Calculated properties

Crystal  Symmetry  System  measured  Theory  Result
Hg2TeSe  P3m1, no. 156  SL with (m, n) = (2, 2)  -  PBE  mean atomic volume 33.9 Å^3/atom
intermetallic Ti4CoNiCu2  P4mm, no. 99  SL with (m, n) = (1, 1)  -  EAM (force field)  mean atomic volume 14.5 Å^3/atom
chalcopyrite GaAgSe2  I-42d, no. 122  -  volume = 24.42 Å³/atom (diffraction)  PET-MAD-S 1.6 (machine-learned potential)  mean atomic volume 24.9 Å^3/atom
tantalum sulfide (TaS2)  -  nanosheet, two monolayers stacked with a 180° twist, sulfur above tantalum  -  PBE+D3(BJ)  electronic density of states near the Fermi level (within about 0.2 eV) 0.744 states/eV per atom; adhesion energy between the two layers 0.507 J m⁻²